DFT results

When BC2F2LiO4 (Cmcm, orthorhombic) is calculated with DD-r2SCANH, the calculated energy gap is 8.90 eV.
When F6MoNaNi (P-31c, trigonal) is calculated with r2SCAN+U, the calculated minimum direct energy gap is 4.58 eV.
We ran DFT-r2SCAN on FeMoO12S3 (Pc, monoclinic) (remark: the magnetic order is undecided) and found that its maximum local magnetic moment is 3.89 Bohr magnetons, its magnetization is 0.11 T and its energy change from FM to the most stable non-FM ordering is -60 meV per magnetic atom.
We ran DFT-PBE on C2H4B6O7 (C2, monoclinic) and found that its E_f is -1.41 eV atom⁻¹.
When LiCrVF6 (R3) is calculated with DFT-r2SCAN, the maximum local magnetic moment is 2.53 Bohr magnetons, the magnetization is 0.68 T and the energy change from FM to the most stable non-FM ordering is 1 meV per magnetic atom.
When BaBiSbZn2 (Pnma, orthorhombic) is calculated with r2SCAN+D3, the mean atomic volume is 28.3 Å3/atom.
When BaFeO6Si2 (I4/mmm, tetragonal) is calculated with r2SCAN+rVV10, the bulk elastic modulus is 86 GPa.
We ran DFT-PBEsol on AlB2Ir4RhSc2 (P4/mbm, tetragonal) (compare: elements) and found that its PBEsol equilibrium volume is 13.01 Å3/atom and its E_form at the PBEsol level is -0.943 eV atom⁻¹.
We ran PBE0 on C3F6K2O4 (Cm, monoclinic) and found that its magnetic moment is 0.00 μ_B/atom.
We ran r2SCANh on CdMg5S6 (Cm, monoclinic) and found that its E_f is -1.54 eV atom⁻¹.
We ran GW (G₀W₀@r2SCAN) on calcium metatantalate (CaTa2O6) (Pmc21, orthorhombic) (start: r²SCAN) and found that its calculated energy gap is 4.90 eV. Measurements on CaTa2O6 (phase not stated) find a band gap of 4.0 eV.
When O8RbW2Y (P-3m1, trigonal) is calculated with DFT-HSE06, the magnetic moment is 0.00 μ_B/atom.
When Mn2Zn (I4/mmm, tetragonal) is calculated with DFT-r2SCAN, the maximum local magnetic moment is 3.72 Bohr magnetons, the magnetization is 0.00 T, the magnitude of the spin polarization at the Fermi level is 0.0 % and the energy change from FM to the most stable non-FM ordering is -100 meV per magnetic atom.
When kagome Fe3Sn2 is calculated with DFT-r2SCAN, the E_f is 0.07 eV atom⁻¹.
When As2Fe2Na (I4/mmm, tetragonal) is calculated with DFT-r2SCAN, the maximum local magnetic moment is 2.88 Bohr magnetons, the magnetization is 0.00 T, the magnitude of the spin polarization at the Fermi level is 0.0 % and the energy change from FM to the most stable non-FM ordering is -202 meV per magnetic atom.
We ran DFT-HSE06 on HgLiMoO4 (P-1, triclinic) and found that its calculated energy gap is 3.68 eV.
We ran r2SCAN+rVV10 on cubic cesium tin(IV) bromide and found that its E_f is -1.46 eV atom⁻¹.
When K2O2Pt (Immm, orthorhombic) is calculated with r2SCAN+rVV10, the crystallographic density Dx is 6.31 g/cm^3, the energy relative to competing phases is -50 meV/atom and the cohesive energy is 3.98 eV atom⁻¹.
We ran DFT-PBEsol on Co3Ni2Y (P6/mmm, hexagonal) and found that its magnetic moment is 0.79 μ_B/atom.
When Tl2PbMgTe4 (I-42m) is calculated with r2SCAN+rVV10, the magnetic moment is 0.00 μ_B/atom.
We ran DFT-r2SCAN on A15 wolfram and found that its mean atomic volume is 16.2 Å3/atom. Experiment gives it a volume of 16.42 Å³/atom (diffraction).
When B4NaO8Sm (P21212, orthorhombic) is calculated with DFT-r2SCAN, the E_f is -2.80 eV atom⁻¹.
When AsBa3Bi (R3c, rhombohedral) is calculated with DFT-r2SCAN, the E_f is -1.22 eV atom⁻¹.
When RbCuNi2S4 (Cmmm) is calculated with DFT-r2SCAN, the mean atomic volume is 23.4 Å3/atom.
We ran DFT-HSE06 on GeN3Th (P21/c, monoclinic) and found that its calculated energy gap is 1.62 eV.
When Hg3K2Se4 (Pnma, orthorhombic) (spin-restricted) is calculated with r2SCAN+rVV10, the crystallographic density Dx is 6.35 g/cm^3 and the cohesive energy is 2.35 eV atom⁻¹. In experiments on Hg3K2Se4 (orthorhombic, Pbcn), the density is 6.42 g/cm³ (153 K, X-ray density, X-ray diffraction).
We ran HSEsol on Cl6HgPdRb2 (I4/mmm, tetragonal) and found that its magnetic moment is 0.00 μ_B/atom.
We ran r2SCAN+rVV10 on AgFeRa2S4 (P21/m, monoclinic) and found that its crystallographic density Dx is 5.88 g/cm^3, its energy relative to competing phases is -24 meV/atom and its cohesive energy is 4.39 eV atom⁻¹.
When Cs2O13V5 (I4mm, tetragonal) is calculated with r2SCAN+U, the maximum local magnetic moment is 0.61 Bohr magnetons, the magnetization is 0.00 T and the energy change from FM to the most stable non-FM ordering is -5 meV per magnetic atom.
When lanthanum pyrosilicate (La2Si2O7) (C2/m, monoclinic) is calculated with DFT-PBE, the calculated energy gap is 4.60 eV.
We ran r2SCAN+rVV10 on Ti3Cd2 (I4/mmm) and found that its mean atomic volume is 18.2 Å3/atom.
When Mg2Na2O6Te (C2221, orthorhombic) is calculated with DFT-HSE06, the calculated minimum direct energy gap is 5.28 eV.